Computed values

r²SCAN+rVV10 run on barium platinum iodide Ba4PtI4 (C2/m, #12) finished: cell volume per atom = 44.4 Å^3/atom
DFT-r2SCAN run on barium platinum indium arsenide Ba2Pt6InAs (R-3m, #166) finished: cell volume per atom = 23.1 Å^3/atom
DFT-r2SCAN run on CuC2N8·H2O (C2/c, #15) finished: cell volume per atom = 10.4 Å^3/atom [measured: volume = 10.31 Å³/atom (153 K, diffraction)]
DFT-r2SCAN run on ordered Zr0.5Ti0.5Cu2 (P4/mmm, #123) finished: cell volume per atom = 14.2 Å^3/atom